Simulation summary

Ga₃InPSb₃ (space group Amm2, No. 38), (100) plane strained biaxially by +1.5% | r²SCAN | longest distance from Sb to its first shell of neighbours: 2.843 Å | strain normal to the (100) plane: -0.761 %
Cu₇Hg (space group Fm-3m, No. 225) | MACE-MPA-0 (machine-learned potential) | longitudinal speed of sound in a polycrystal: 4.170 km/s | transverse speed of sound in a polycrystal: 2.049 km/s | elastic Debye temperature: 289.6 K
ZnMnS₂ (space group P3m1, No. 156), antiferromagnetic order between adjacent (0001) planes | HSE06 | largest spin moment on one atom: 4.484 μB
Ru₃ZrGe₂Si₂ (space group Pm, No. 6) | MACE-MPA-0 (machine-learned potential) | lowest optical phonon at the zone centre (negative if imaginary): 84.50 cm⁻¹
PdCoSrO₆ (space group P-31m, No. 162) | PBEsol (remark: doubtful: a missing or small moment may come from starting with too little spin, or none) | magnetic moment: 0.22 μB/atom
NbTi₃C₂N₂ (space group R-3m, No. 166), lattice parameters set to Zr₃NbC₂N₂ values | r²SCAN | density of states within about 0.2 eV of the Fermi level: 0.480 states/eV per atom
Mn6Ga2Al (space group C2/m) | MACE-MPA-0 (machine-learned potential) | lowest optical phonon at the zone centre (negative if imaginary): 45.66 cm⁻¹
ZnGeSe (space group P3m1), on the lattice of HgGeSe | HSE06 | theoretical band gap: 0.00 eV
GeSc₂Te₄ (space group R-3m, No. 166) | r²SCAN (remark: doubtful: it includes the strain energy of another functional's geometry) | formation energy: -0.37 eV/atom
C6H6 (space group Pbca) | rVV10 | volume: 9.3 Å³/atom [observed: volume = 10.30 Å³/atom (150 K, diffraction)]
YPtSn (space group F-43m) | HSE06 | elastic constant C44: 27.86 GPa | Poisson's ratio (Hill average): 0.346 | longitudinal speed of sound in a polycrystal: 3.998 km/s | transverse speed of sound in a polycrystal: 1.938 km/s | elastic Debye temperature: 224.5 K
PdSrS₂O (space group Cmcm, No. 63) | PBEsol+DMFT | largest lasting moment of a d shell in the paramagnet: 0.161 μB | largest instantaneous moment of a d shell: 0.958 μB | mass enhancement of the quasiparticles: 1.139
C₄N₅S₃ (space group P-1, No. 2), -1% uniaxial strain parallel to [010] | r2SCAN+D3(BJ) | longest distance from S to its first shell of neighbours: 1.725 Å
PtCoTi₆ (space group I4/mmm, No. 139), (001) plane strained biaxially by -2% | r²SCAN | volume: 15.4 Å³/atom
PtCoRhTa (space group Pmmm, No. 47), -0.5% uniaxial strain parallel to [001] | PBEsol | lattice constant a: 3.743 Å | lattice constant b: 3.828 Å | lattice constant c: 3.844 Å | density: 16.22 g/cm³ | mean distance to the nearest neighbour: 2.677 Å | shortest distance from Ta to its first shell of neighbours: 2.677 Å
vanadium(IV) oxychloride (space group C2/m, No. 12), lattice parameters set to NbOCl₂ values | r2SCAN+rVV10 | magnetic moment: 0.25 μB/atom
AgCdTi₄ (space group Pmmn, No. 59) | HSE06 | formation energy: -0.05 eV/atom
GaHgC₄N₄S₄ (space group I-4, No. 82) | vdW-DF-C09 (remark: doubtful: it includes the strain energy of another functional's geometry) | formation energy: 0.20 eV/atom
Mg₃Pb₃Se₂Te₄ (space group Cm, No. 8) | HSE06 | theoretical band gap: 1.75 eV
Dy2BiO2 (space group I4/mmm), at 5 GPa | PBEsol+SOC | magnetic moment: 1.93 μB/atom
Sn₃TiS₇Te (space group P3m1, No. 156), +2.4% uniaxial strain parallel to [11-20] | r2SCAN+rVV10 | theoretical band gap: 0.00 eV
CdNi₅P (space group P4/mmm, No. 123) | LDA | theoretical band gap: 0.00 eV
PdAuAg2Sn6 (space group P2), +1.6% uniaxial strain along [100] | PBEsol | density of states within about 0.2 eV of the Fermi level: 0.408 states/eV per atom | energy relative to the unstrained cell: 0.718 meV/atom | uniaxial stress, positive in tension: 0.590 GPa
SrPd2In (space group R-3m) | r²SCAN | density of states within about 0.2 eV of the Fermi level: 0.473 states/eV per atom | energy relative to the P63/mmc structure: 2.68 meV/atom